r²SCAN+rVV10, harmonic gives fluorite-type CuAl2 (Fm-3m) a lowest optical phonon at Γ (negative if imaginary) by r2SCAN of 272 cm⁻¹, a highest phonon at Γ without the LO shift by r2SCAN of 295 cm⁻¹, a lowest phonon among the waves that double the cell (negative if imaginary) by r2SCAN of 114 cm⁻¹, a most imaginary phonon (negative, or 0 if there is none) by r2SCAN of 0 cm⁻¹, a top of the phonon spectrum by r2SCAN of 337 cm⁻¹ and a mean phonon frequency by r2SCAN of 235 cm⁻¹.
DFT-r2SCAN predicts that the (110) surface of C11b NbSi2 (I4/mmm) has a surface energy of 2.0 J/m2.
DFT-r2SCAN predicts that La4Tl3 (R-3) has a density of 8.67 g/cm³, an energy above competing phases of 34 meV/atom, a cohesive energy of 3.61 eV/atom and a states at Fermi level of 0.91 per eV per atom.
DFT-r2SCAN gives ordered Ga₁.₂Al₀.₈O₃ (C2/m) a net moment of 0.0 μB/atom.
DFT-HSE06 gives La2Th3O9 (I-4m2) an electronic permittivity of 4.08, a lowest optical vibration at Γ of 52 cm⁻¹ and a highest vibration at Γ, with the longitudinal shift of 596 cm⁻¹.
r²SCAN+rVV10 predicts that the (010) surface of Au2SbAsTe2 (P1) has a surface energy of 0.3 J/m2.
r²SCAN+rVV10 gives the Cs₂SnTe₄Zn(001) surface (C2/c) a surface energy of 0.2 J/m2.
DFT-r2SCAN gives BaFeO₃ (P6₃/mmc) a density of 6.22 g/cm³, an energy above competing phases of 38 meV/atom, a cohesive energy of 5.27 eV/atom and a states at Fermi level of 0.08 per eV per atom. In the lab, BaFeO3 (perovskite type) shows a density of 6.303 g/cm³ (X-ray cell volume).
DFT-r2SCAN predicts that ClN₂Y₃ (P6₃/mmc) has a net moment of 0.0 μB/atom.
DFT-r2SCAN predicts that InO₂Sn (I4/mmm) has an energy of formation of -1.5 eV/atom.
DFT-HSE06 gives NaNbO2 (R3m) (temperature: 300) a lattice thermal conductivity in its best direction at 300 K by the Boltzmann equation in HSE06 of 38.40 W/(m K), a mean lattice thermal conductivity with one isotope of each element at 300 K by the Boltzmann equation in HSE06 of 28.26 W/(m K), a share of the heat-carrying phonons' scattering that is by four-phonon collisions at 300 K by the Boltzmann equation in HSE06 of 8.8 %, a free path beyond which half of the heat is carried at 300 K by the Boltzmann equation in HSE06 of 35.7 nm, a lattice thermal conductivity along a at 300 K by the Boltzmann equation in HSE06 of 38.40 W/(m K) and a lattice thermal conductivity along b at 300 K by the Boltzmann equation in HSE06 of 38.40 W/(m K).
r²SCANh predicts that GaAl3O6 (R-3) has a volume of 9 Å³/atom.
the Boltzmann equation for a metal (on r²SCAN's electron-phonon coupling, with PBEsol's spin-orbit correction) predicts that Co₃Ge₂Sn (P6/mmm) (spin-orbit: if heavy) has a phonon-limited resistivity at 300 K of 9.13 μΩ cm, a phonon-limited resistivity at 300 K along the best direction in r2SCAN, with any correction for spin-orbit coupling of 3.42 μΩ cm, a ratio of the highest to the lowest resistivity by direction in r2SCAN, with any correction for spin-orbit coupling of 16.34, a mean free path of electrons at 300 K in r2SCAN, with any correction for spin-orbit coupling of 12.2 nm, a Drude lifetime of the electrons at 300 K in r2SCAN, with any correction for spin-orbit coupling of 21.1 fs and a resistivity at 300 K of a square wire 8 nm wide in r2SCAN, with any correction for spin-orbit coupling of 5.3 μΩ cm.
Boltzmann transport at a constant relaxation time (r²SCAN's bands fitted to HSE06's, with spin-orbit coupling) predicts that BaBiKO₇U (Imma) (temperature: 900, bands: hse06, doping: 19) has a Seebeck coefficient with 10¹⁹ holes per cm³ at 900 K from the bands alone of 542 μV/K, a conductivity mass with 10¹⁹ holes per cm³ at 900 K of 3.81 mₑ, a complexity factor with 10¹⁹ holes per cm³ at 900 K of 0.5, a peak power factor with holes at 900 K for 10 fs of 15.5 μW/(cm K²), a peak power factor with holes at 900 K for 10 fs along the best axis of 23.3 μW/(cm K²) and a ratio of the best axis's peak power factor with holes at 900 K to the worst axis's at that doping of 3.1.
DFT-HSE06 gives GaO₂Tl (Ima2) (carriers: electrons) a least vertical distance from the electrons' band to the next, near its edge, in HSE06 of 1.35 eV and a least vertical distance from the electrons' band to the next, near its edge, in HSE06, up to 5 eV of 1.35 eV.
DFT-r2SCAN predicts that B₈Mg₃Sc (Fmmm) has an energy of formation of -0.4 eV/atom.
DFT-HSE06 gives wurtzite BP (P63mc) a lattice thermal conductivity along a at 300 K by the Boltzmann equation in HSE06 of 504.61 W/(m K), a lattice thermal conductivity along b at 300 K by the Boltzmann equation in HSE06 of 504.61 W/(m K), a lattice thermal conductivity along c at 300 K by the Boltzmann equation in HSE06 of 408.09 W/(m K), a free path beyond which half of the heat is carried at 300 K by the Boltzmann equation in HSE06 of 722.1 nm, a mean lattice thermal conductivity with one isotope of each element at 300 K by the Boltzmann equation in HSE06 of 519.91 W/(m K) and a share of the heat-carrying phonons' scattering that is by four-phonon collisions at 300 K by the Boltzmann equation in HSE06 of 1.9 %. When BP (F-43m) is measured, the thermal conductivity is 350 W/(m K) (300 K) and the thermal conductivity is 490 W/(m K).
DFT-r2SCAN predicts that Bi₄KO₁₂Rb₃ (P4/mmm) has a spin polarisation of the current, negative for the minority spin of 0.00 %, a lowest plasma frequency of any direction of 2.47 eV, a highest plasma frequency of any direction of 2.50 eV, a resistivity times mean free path of 34.1 10⁻¹⁶ Ω m², a resistivity times mean free path, along the best axis of 32.8 10⁻¹⁶ Ω m² and a resistivity times mean free path, along the worst axis of 37.1 10⁻¹⁶ Ω m².
r²SCAN with independent particles and HSE06's gap predicts that CuSSbTe (Pnma) has a spread of the onset of absorption between polarisations of 0.25 eV, an electronic permittivity by independent particles of 15.89, a limiting solar efficiency of a film 30 nm thick of 15.4 % and an absorption coefficient at 589 nm of 36.42 per μm.
r²SCAN+rVV10 predicts that Ag₃NaSe₆Ti₂ (P31m) has a density of 5.68 g/cm³, an energy above competing phases of 74 meV/atom and a cohesive energy of 3.86 eV/atom.
phonons alone in r²SCAN, at 300 K gives Ca3GaN (Pm-3m) (spin-orbit: if heavy) a phonon-limited resistivity at 300 K of 37.01 μΩ cm and a mean free path of electrons at 300 K in r2SCAN, with any correction for spin-orbit coupling of 4.9 nm.
r²SCAN+rVV10 gives FSi (P3̄m1) a volume of 18 Å³/atom.
DFT-HSE06 gives CuLiSe (F4̄3m) a calculated band gap of 1.8 eV.
DFT-PBEsol gives Hf3V (P63/mmc) a shear modulus of 21 GPa and a Young's modulus of 60 GPa.
DFT-r2SCAN gives NaCa3Gd4Ti3Ta4NbO28 (P2/m) an energy of formation of -3.4 eV/atom.
DFT-PBEsol predicts that the (10-10) surface of Y4NiRh2Pd (R-3m) (no spin) has a surface energy of 1.4 J/m2.
DFT-r2SCAN predicts that the (110) surface of Mg4Pt3H4 (I4/mmm) has a surface energy of 1.1 J/m2.
PBEsol with the coupling to phonons predicts that NNbTc (P4/nmm) has a Sommerfeld coefficient γ of 5.71 mJ/(mol K²).
r²SCAN+rVV10 gives F₁₁Ga₃N₂O₂ (P2₁/c) a density of 3.66 g/cm³, an energy above competing phases of 31 meV/atom and a cohesive energy of 4.01 eV/atom.
r²SCAN+U predicts that CuNi₃O₄ (Cmmm) has a shear modulus of 92 GPa and a Young's modulus of 240 GPa.
DFT (LDA) predicts that BNa₂Pd₃ (P6/mmm) has an energy of formation of -0.2 eV/atom.
DFT-r2SCAN predicts that WO3 (P3) has a calculated least direct gap of 2.17 eV. As measured, WO3 (P21/c) has a smallest direct gap of 3.5 eV (direct optical gap, photoelectrochemical).